Calculated properties

Within DFT-r2SCAN, monoclinic SrB2S4 (P21/c) is found to have a modulus of rigidity of 28 GPa and a modulus of elasticity in tension of 71 GPa.
hexagonal LuAuS2 (P63/mmc) was studied in DFT-r2SCAN, where its largest principal value of the r2SCAN BTE lattice thermal conductivity tensor at room temperature equals 8.65 W/mK and its lattice thermal conductivity enhancement on isotopic purification at room temperature (r2SCAN) equals 0.49 %.
Within a calculation of effective masses (r2SCAN on HSE06's structure, without spin-orbit coupling), ZrNbO4F (P2221) is found to have an abs(Ec↑ − Ec↓) of 0.00 eV, a vertical energy gap from the conduction band edge to the next band up of 0.14 eV, a minimum splitting between the top two valence bands near the VBM of 0.00 eV, a hole effective mass in the lightest direction of 1.37 m₀, a hole effective mass in the heaviest direction of 7.31 m₀ and an abs(Ev↑ − Ev↓) of 0.00 eV.
olivine-type LiMgAsO4 was studied in r2SCAN+U, where its ρ equals 3.75 g cm⁻³ and its energy above the lowest-energy combination of other phases equals 3 meV atom⁻¹.
Within HSE06+D3, monoclinic ScSb3Te6 (P21/m) is found to have a mean atomic volume of 29.7 A^3/atom.
Within r2SCAN, with independent particles, rhombohedral MnCo2Al4 (R-3m) is found to have a k_film(193 nm) of 2.51 and a real part of the film's complex refractive index at 193 nm of 1.67.
Within DFT-r2SCAN, tetragonal MgTiNi (P4/nmm) is found to have a bulk modulus K of 81 GPa.
The (401) surface of Sr7W4O19 (C2/m) was studied in r2SCAN+rVV10, where its surface energy σ equals 0.94 J m⁻².
cubic Cu4AgSn (F-43m) was studied in DFT-r2SCAN, where its bulk modulus K equals 124 GPa.
Within Boltzmann equation in r2SCAN, with Sn's mass set to 72.6, chalcopyrite ZnSnP2 (temperature: 300, grain: 20, mass of: Sn, mass: 72.6) is found to have a Tr(κph)/3 at room temperature from the phonon Boltzmann equation at the r2SCAN level, with one atomic species assigned a different mass of 37.49 W/mK, a maximum directional κL at room temperature from the r2SCAN phonon Boltzmann transport equation with one element's mass modified of 37.56 W/mK, a r2SCAN BTE phonon thermal conductivity κph in the direction of poorest heat conduction at room temperature, with one element assigned a different mass of 37.36 W/mK, a κL,max/κL,min at room temperature (r²SCAN, BTE, mass of one element modified) of 1.01, an orientationally averaged lattice thermal conductivity κl at room temperature with monoisotopic elements and mass substitution on one species (Peierls–Boltzmann equation, r2SCAN) of 40.54 W/mK and a mean relative phonon linewidth at room temperature (BTE, r2SCAN, one element's mass changed) of 0.71 %.
orthorhombic perovskite TmFeO3 was studied in DFT-r2SCAN, where its ρ equals 8.33 g cm⁻³ and its energy above the lowest-energy combination of other phases equals -17 meV atom⁻¹. As measured, it has a density of 8.15 g/cm³ (orthorhombic perovskite).
tetragonal Zr6PdZn (I4/mmm) was studied in DFT-r2SCAN, where its bulk modulus K equals 108 GPa.
tetragonal Sc8InS4 (I4/m) was studied in DFT-r2SCAN, where its ρ equals 3.72 g cm⁻³, its energy above the lowest-energy combination of other phases equals 81 meV atom⁻¹, its cohesive energy Ec equals 4.92 eV atom⁻¹ and its D(EF) equals 0.38 per eV per atom.
triclinic ordered ZrSn0.125Si0.875 (P-1) was studied in DFT-r2SCAN, where its modulus of rigidity equals 89 GPa and its modulus of elasticity in tension equals 220 GPa.
rhombohedral Ba3Ir2O9 (R-3c) was studied in Boltzmann equation in r2SCAN, where its off-diagonal share of the lattice thermal conductivity at room temperature from r2SCAN Boltzmann transport equals 11.16 % and its r2SCAN Boltzmann-equation mean phonon linewidth relative to frequency at room temperature equals 1.89 %.
BaSn(BO3)2 (R-3) was studied in r2SCANh, where its calculated band gap equals 5.59 eV.
KCaV2F9 (C2221) was studied in r2SCAN+U (remark: the magnetic order is undecided), where its magnetic moment per atom equals 0.00 μB/atom.
Within r2SCAN+rVV10, pyrite-type CdS2 (Pa-3) is found to have a ΔEf of -0.50 eV atom⁻¹.
Within DFT-r2SCAN, the (0001) face of hexagonal Ti3ZnB4 (P-6m2) is found to have a surface energy σ of 1.85 J m⁻².
cubic Mn5PdS8 (F-43m) was studied in Boltzmann equation in r2SCAN (remark: without scattering by electrons or spins; metallic, and in good metals electrons carry most of the heat; the lattice part leaves out scattering by electrons, so may be too high), where its ratio of maximum to minimum directional lattice thermal conductivity at room temperature from the Boltzmann transport equation with the r2SCAN functional equals 1.00, its r2SCAN BTE phonon thermal conductivity κph in the direction of poorest heat conduction at room temperature equals 4.35 W/mK and its κl,avg at room temperature (r²SCAN) equals 4.35 W/mK.
Within DFT-r2SCAN, cordierite (Mg2Al4Si5O18) is found to have a mean atomic volume of 13.4 A^3/atom. Experimentally, it has a volume of 13.37 Å³/atom (diffraction).
Within time-dependent r2SCAN, tetragonal UNiIr2 (P4/mmm) is found to have an energy of the dominant peak in the electron energy-loss spectrum from time-dependent DFT of 32.8 eV.
Within DFT-HSE06, tetragonal ordered ZnTe0.2Se0.8 (I-4m2) is found to have a calculated Eg (direct) of 1.99 eV, a ρ of 5.26 g cm⁻³ and an energy above the lowest-energy combination of other phases of 14 meV atom⁻¹.
Within derived from AMSET without the carriers' screening of phonons (r2SCAN's bands fitted to HSE06's, with spin-orbit coupling), and from the phonons' Boltzmann equation (r2SCAN), beta-NaFeO2-type MgSiN2 is found to have a peak n-type ZT at 600 K with the lattice thermal conductivity scaled from 300 K of 0.0057.
orthorhombic Cs2LiNbSe4 (Fddd) was studied in DD-r2SCANH with spin-orbit coupling, where its calculated band gap equals 3.60 eV.
Within Boltzmann equation in the hybrid HSE06, chalcopyrite AgAlS2 (temperature: 300) is found to have an average lattice thermal conductivity at room temperature from the Boltzmann transport equation (HSE06) of 1.46 W/mK, a lowest principal lattice thermal conductivity (LTC) at room temperature from an HSE06 phonon BTE calculation of 1.37 W/mK, a max-to-min anisotropy ratio of the phonon thermal conductivity at room temperature from HSE06 BTE calculations of 1.09, an average phonon linewidth-to-frequency ratio at room temperature from the Boltzmann transport equation with HSE06 of 4.22 % and a wave-like tunneling fraction of κL at room temperature from the Boltzmann transport equation with HSE06 of 11.60 %.
Within r2SCAN+rVV10, monoclinic Bi3PS2 (C2/c) is found to have a min. plasma freq. over all directions of 4.30 eV, a largest principal value of the plasma frequency tensor of 5.87 eV, a plasma frequency ωp along a of 5.77 eV, a plasma energy along the b direction of 4.30 eV, a plasma frequency ωp along c of 5.11 eV and an rms group velocity of electrons at the Fermi energy of 7.61 10⁵ m/s.
Within DFT-r2SCAN, orthorhombic MgGeN2 (Pna21) is found to have a clamped-ion dielectric permittivity ε(∞) of 4.64, a minimum optical phonon frequency at q = 0 of 167 cm⁻¹, a maximum zone-center phonon frequency with LO-TO splitting of 834 cm⁻¹ and a mean polar phonon frequency of 541 cm⁻¹.
Within DFT-r2SCAN, orthorhombic BaMg2O3 (Immm) is found to have a modulus of rigidity of 68 GPa and a modulus of elasticity in tension of 171 GPa.
Mg3GaN (Pm-3m) was studied in DFT-r2SCAN, where its ρ equals 3.37 g cm⁻³, its energy above the lowest-energy combination of other phases equals 91 meV atom⁻¹, its cohesive energy Ec equals 3.00 eV atom⁻¹ and its D(EF) equals 0.27 per eV per atom.
hexagonal V2SiC (P63/mmc) was studied in anisotropic Eliashberg theory in r2SCAN, where its anisotropic Migdal–Eliashberg critical temperature Tc calculated with r²SCAN equals 0.0 K.
monoclinic Sr5W3O14 (Cc) (gap: HSE06, wavelength: 532, thickness: 500) was studied in DFT-r2SCAN, where its calculated Kane energy at the minimum direct band gap equals 0.00 eV.